Computed values

[DFT (PBEsol)] silver gold selenide Ag₃AuSe₂ (R32), (101̄0) slab, film thickness 8.4 Å: ionization energy = 5.4 eV
[r2SCAN meta-GGA] rocksalt gadolinium bismuthide, (001) slab, film thickness 12.6 Å: net magnetization = 3.5 Bohr magnetons per atom
[SevenNet-0 (machine-learned potential)] intermetallic Nb₂MoGa₂ (P4/mbm), (100) slab, film thickness 6.7 Å: surface energy γ = 2.2 J/m^2
[PET-MAD-S 1.6+D3(BJ) (machine-learned potential)] silver indium telluride (AgInTe₂) (I4̄2d): second-order elastic constant C44 = 15.16 GPa, VRH Poisson's ratio = 0.389, longitudinal wave velocity of the polycrystalline aggregate = 3.081 km/s, transverse sound velocity vt of the polycrystalline aggregate = 1.311 km/s, ΘD (elastic) = 137.0 K; vs expt.: longitudinal speed of sound = 3.12 km/s (at room temperature, by ultrasonic pulse-echo, on a polycrystal), transverse speed of sound = 1.504 km/s (polycrystal, 295 K, ultrasonic pulse-echo), Debye temperature = 156 K (calorimetric, low-temperature heat capacity)
[DFT (PBEsol)] intermetallic CaMg₃Cu₃ (P6₃/m), (0001) slab, film thickness 4.2 Å (remark: doubtful): density of states within about 0.2 eV of the Fermi energy = 0.452 states/eV per atom
[HSE06 hybrid DFT] ordered InP₀.₅As₀.₅ (Pmn2₁), (110) slab, film thickness 8.2 Å: ionization energy = 5.2 eV
[HSE06 hybrid DFT] PtK₂C₆N₆ (P3̄1m): lattice parameter along the a axis = 7.455 Å, unit-cell edge length c = 6.762 Å; vs expt.: a = 7.393, c = 6.661 Å (296 K, diffraction)
[HSE06 hybrid DFT] La₅NS₄ (R3̄m) (remark: doubtful: it includes the strain energy of another functional's geometry): ΔHf = -2.1 eV/atom
[HSE06 hybrid DFT] intermetallic HfCo₃Al₂ (P3̄m1): density of states within about 0.4 eV of the Fermi energy = 0.352 states/eV per atom, degree of spin polarisation around EF = 4.26 %, maximum local spin moment = 1.083 Bohr magnetons
[rev-vdW-DF2] copper tin oxide CuSn₃O₄ (I4mm): density of states within about 0.4 eV of the Fermi energy = 0.324 states/eV per atom, degree of spin polarisation around EF = 2.66 %, maximum local spin moment = 0.221 Bohr magnetons
[DFT-LDA] cadmium zinc telluride Cd₄Zn₃Te₇ (Imm2), neutral Zn vacancy (site 3 of 3), 28-atom simulation cell (remark: doubtful): net magnetic moment of the simulation cell (spin only) = 0.250 Bohr magnetons, maximum local spin moment = 0.070 Bohr magnetons
[HSE06 hybrid DFT] intermetallic MgLaSn (P4/nmm), (100) slab, film thickness 13.8 Å: WF = 3.4 eV